Calculated properties

rhombohedral BaTiO3, +3% biaxial strain parallel to (10-10) / mBEEF / strain energy 11.36 meV per atom / average in-plane stress (σ_xx + σ_yy)/2 (tensile > 0) 3.742 GPa
NiCu3 (Pm-3m), lattice fixed to that of NiPt3 / LDA / lowest ω_opt(Γ) (< 0 if imaginary) 94.02 1/cm
AcAgOTe (P4/nmm) / PBEsol / stiffness matrix element C13 49.27 GPa / stiffness matrix element C33 70.24 GPa / stiffness matrix element C44 30.49 GPa / Poisson's ratio (Voigt–Reuss–Hill average) 0.296 / v_L (polycrystal) 3.503 km/s / isotropic aggregate V_S 1.885 km/s
CaPt3Ga4 (P4/mmm) / PBEsol / calculated VBM–CBM gap 0.00 eV
Ga6AlSb7 (R3m) / HSE06 / calculated direct band gap 0.845 eV
Zn3Hg3SeTe5 (Pmm2) / r2SCAN+D4 / hole effective mass m_h* harmonically averaged over directions 0.102 m_e
TiP2O6F2 (P-3) / HSE06+D3 (remark: doubtful: two programs disagree under rVV10) / c-axis lattice parameter 6.288 Å
powellite (CaMoO4), -0.5% biaxial strain parallel to (110) / vdW-DF-C09 / calculated VBM–CBM gap 3.14 eV [lab value: unstrained CaMoO4 (I41/a): band gap 4.76 eV (single crystal, optical absorption edge)]
W3V (Cmcm) / MACE-MPA-0 (machine-learned potential) / atomic volume 15.5 Å³/atom
NaLa2TaSO5 (Pc) / r2SCAN / direction-averaged optical dielectric constant 4.322 / long-wavelength index of refraction (isotropic average) 2.079
RbAlIn2I6 (R3) / PBEsol / atomic volume 42.6 Å³/atom
Ge5S2Se2Te (R3m) / r2SCAN / atomic volume 23.5 Å³/atom
KPt2Se3 (R-3m) / PET-OMat-S (machine-learned potential) / atomic volume 26.9 Å³/atom
Zr4C3N (P4/mmm) / PBEsol (remark: doubtful: two programs disagree under PBEsol) / bulk modulus 245 GPa
Hg2Zn3Se4Te (R3m), -1% biaxial strain in the (0001) plane / SevenNet-l3i5+D3(BJ) (machine-learned potential) (remark: without LO-TO splitting) / highest-frequency Γ mode without LO–TO splitting 220 1/cm
Al4S4TeSe (Cm) / rVV10 / lowest ω_opt(Γ) (< 0 if imaginary) 40.09 1/cm